Simulation summary

compound  space group  case  functional  result  experiment
wolframite-type MgMoO4  P2/c  -  HSE  calculated minimum vertical gap between the valence and conduction bands 3.95 eV  MgMoO4 (C2/m): band gap = 4.97 eV (single crystal, optical absorption edge)
tetragonal MnBe3  P4/mmm  -  r²SCAN  bulk elastic modulus 123 GPa  -
monoclinic CrVCl4  C2/c  -  r2SCAN+U+rVV10  crystallographic density Dx 3.05 g/cm^3; E_compound − E_competing phases 7 meV/atom  -
NaCuHf(CN2)3  P63  -  r2SCANh  calculated minimum vertical gap between the valence and conduction bands 2.74 eV; calculated SOC-corrected band gap 2.65 eV; crystallographic density Dx 4.09 g/cm^3  -
rhombohedral Ti3IrH4  R32  -  r²SCAN  magnetic moment 0.00 μB per atom  -
PCl5  P-43m  -  rev-vdW-DF2  calculated minimum vertical gap between the valence and conduction bands 2.69 eV  -
orthorhombic AgMnF3  Fddd  -  r2SCAN+U  crystallographic density Dx 4.52 g/cm^3; E_compound − E_competing phases 97 meV/atom  -
NaGaO2  Pna21  -  HSE  calculated band gap Eg 4.65 eV  -
orthorhombic K2NaInAs2  Ibam  temperature: 300, doping: 20  scattering in proportion to the density of states in r2SCAN with spin-orbit coupling  Seebeck coefficient α with DOS-proportional scattering at an n-type carrier density of 10²⁰ cm⁻³ and 300 K 17 μV/K; S (p = 10²⁰ cm⁻³, T = 300 K, τ⁻¹ ∝ DOS) 126 μV/K  -
rhombohedral MgSn(BO3)2  R-3c  -  r²SCAN  mean atomic volume 9.8 Å^3/atom  MgSn(BO3)2 (R-3): volume = 9.55 Å³/atom (diffraction)
trigonal TlGa2F9  P321  -  r2SCAN+rVV10  bulk elastic modulus 49 GPa  -
orthorhombic YPO4  Cmcm  -  r²SCAN  magnetic moment 0.00 μB per atom  -